MEAM (force field) gives VPt<sub>3</sub> in Pm-3m (remark: without LO-TO splitting) a highest optical phonon frequency at Γ of 237 cm-1.

DFT-HSE06 predicts that AuPt<sub>2</sub>Zn in P4/mmm (remark: without LO-TO splitting) has a highest optical phonon frequency at Γ of 180 cm-1.

MACE-MPA-0 (machine-learned potential) predicts that Mg4InGaNb2N8 in Pm (remark: without LO-TO splitting) has a highest optical phonon frequency at Γ of 723 cm-1.

PET-MAD-S 1.6 (machine-learned potential) predicts that K<sub>2</sub>TiO<sub>3</sub> (potassium metatitanate) in Imm2 (remark: without LO-TO splitting) has a highest optical phonon frequency at Γ of 831 cm-1.

DFT-r2SCAN predicts that Na<sub>2</sub>Ag<sub>3</sub>Br<sub>5</sub> in C2/m (remark: without LO-TO splitting) has a highest optical phonon frequency at Γ of 169 cm-1.

DFT-PBEsol predicts that wurtzite InN in P63mc (-0.8% uniaxial strain along [11-20]) (remark: without LO-TO splitting) has a highest optical phonon frequency at Γ of 564 cm-1. Experimentally, InN (F-43m) has a highest zone-centre phonon of 457 cm⁻¹ (film, Raman scattering).

DFT-r2SCAN gives Ba<sub>2</sub>Mg<sub>2</sub>SeS<sub>3</sub> in Pmm2 (uniaxial [001] strain of +1%) (remark: without LO-TO splitting) a highest optical phonon frequency at Γ of 337 cm-1.

PBEsol+D3 predicts that Cu<sub>2</sub>SiS<sub>3</sub> in Imm2 (remark: without LO-TO splitting) has a highest optical phonon frequency at Γ of 566 cm-1.

DFT-PBEsol predicts that SrNbIr2Al in I-4m2 (remark: without LO-TO splitting) has a highest optical phonon frequency at Γ of 309 cm-1.

r²SCAN+D3(BJ) predicts that monoclinic CaGe<sub>2</sub>O<sub>5</sub> (uniaxial [010] strain of -3%) (remark: without LO-TO splitting) has a highest optical phonon frequency at Γ of 898 cm-1.

PET-OMat-S (machine-learned potential) gives Ru<sub>2</sub>PtCuAl<sub>2</sub> in C2 (remark: without LO-TO splitting) a highest optical phonon frequency at Γ of 329 cm-1.

DFT-HSE06 predicts that IrPt4 in I4/m (remark: without LO-TO splitting) has a highest optical phonon frequency at Γ of 179 cm-1.